Calculated properties

Ag4SrBa3Se6 in #8; HSE06 (remark: without LO-TO splitting); highest phonon wavenumber at q = 0 (without LO–TO splitting) 171 cm-1
NiTa in #123; PET-OMat-S (machine-learned potential) (remark: without LO-TO splitting); highest phonon wavenumber at q = 0 (without LO–TO splitting) 208 cm-1
InSbO2 in #166; PBEsol (remark: without LO-TO splitting); highest phonon wavenumber at q = 0 (without LO–TO splitting) 510 cm-1
Co2FeSn in P4/mmm; PET-OMat-S (machine-learned potential) (remark: without LO-TO splitting); highest phonon wavenumber at q = 0 (without LO–TO splitting) 263 cm-1
Fe2Co3Ge in P-3m1; HSE06 (remark: without LO-TO splitting); highest phonon wavenumber at q = 0 (without LO–TO splitting) 267 cm-1
VMo in #221; LDA (remark: without LO-TO splitting); highest phonon wavenumber at q = 0 (without LO–TO splitting) 304 cm-1
AuSr2P in #166; MACE-MPA-0 (machine-learned potential) (remark: without LO-TO splitting); highest phonon wavenumber at q = 0 (without LO–TO splitting) 195 cm-1
chalcopyrite CdGeP2 in #122, -2% biaxial strain parallel to (110); PBEsol (remark: without LO-TO splitting); highest phonon wavenumber at q = 0 (without LO–TO splitting) 392 cm-1
CaAuZn2Si in I4mm, -2.4% uniaxial strain along [100]; r²SCAN (remark: without LO-TO splitting); highest phonon wavenumber at q = 0 (without LO–TO splitting) 335 cm-1
HfPtPdCu in I-4m2; BEEF-vdW (remark: without LO-TO splitting); highest phonon wavenumber at q = 0 (without LO–TO splitting) 175 cm-1
LaCaNaF6 in #143; r²SCAN (remark: without LO-TO splitting); highest phonon wavenumber at q = 0 (without LO–TO splitting) 407 cm-1
ZnMgCd4Se5Te in #8, -2% biaxial strain parallel to (001); PET-OMat-S (machine-learned potential) (remark: without LO-TO splitting); highest phonon wavenumber at q = 0 (without LO–TO splitting) 292 cm-1
TiMgO3 in #12; PBEsol (remark: without LO-TO splitting); highest phonon wavenumber at q = 0 (without LO–TO splitting) 838 cm-1; vs measured: TiMgO3 (R-3): highest zone-centre phonon 714 cm⁻¹ (powder, 293 K, Raman spectroscopy)
AlIn3As2Sb2 in #156, external pressure of 6 GPa; GAM (remark: without LO-TO splitting); highest phonon wavenumber at q = 0 (without LO–TO splitting) 348 cm-1
Ag8Mn in #139; PBEsol (remark: not the ground state; without LO-TO splitting); highest phonon wavenumber at q = 0 (without LO–TO splitting) 175 cm-1
RhTiAs in #216; MACE-MPA-0 (machine-learned potential) (remark: without LO-TO splitting); highest phonon wavenumber at q = 0 (without LO–TO splitting) 206 cm-1